DFT results

| Crystal | Symmetry | System | Method | Remark | top zone-centre optical mode [cm^-1] | observed |
|---|---|---|---|---|---|---|
| cubic molybdenum monocarbide (MoC) | No. 216 | - | DFT-PBE | without LO-TO splitting | 555 | - |
| trigonal SrAs2O6 | No. 162 | - | DFT (LDA) | without LO-TO splitting | 743 | - |
| tetragonal lutetium orthotantalate (LuTaO4) | No. 115 | - | DFT-PBEsol | without LO-TO splitting | 675 | - |
| cubic cadmium monosulfide | No. 216 | -0.75% biaxial strain in the (111) plane | DFT-PBEsol | without LO-TO splitting | 239 | CdS (F-43m): highest zone-centre phonon 246 cm⁻¹ (film, 4.1 nm, 100 K, in situ resonant Raman) |
| hcp copper | - | +3% uniaxial strain along [11-20] | EAM (force field) | without LO-TO splitting | 255 | - |
| rhombohedral Hg2STe | No. 160 | - | Stillinger-Weber (force field) | without LO-TO splitting | 329 | - |
| tetragonal Ni2CoPd | No. 123 | - | PET-OMat-S (machine-learned potential) | without LO-TO splitting | 268 | - |
| hexagonal dirubidium telluride (Rb2Te) | No. 194 | at 1.5 GPa | PET-MAD-S 1.6 (machine-learned potential) | without LO-TO splitting | 121 | - |
| tetragonal LiCu2 | No. 139 | - | PET-OMat-S (machine-learned potential) | without LO-TO splitting | 415 | - |
| trigonal W2TeO9 | No. 164 | - | PET-OMAD-S (machine-learned potential) | without LO-TO splitting | 1023 | - |
| wurtzite aluminium nitride | - | - | DFT (r2SCAN) | without LO-TO splitting | 745 | AlN (F-43m): highest zone-centre phonon 646 cm⁻¹ (film, infrared spectroscopic ellipsometry) |
| trigonal Ga2NP | No. 156 | on the lattice of Al2NP | DFT-PBE | without LO-TO splitting | 575 | - |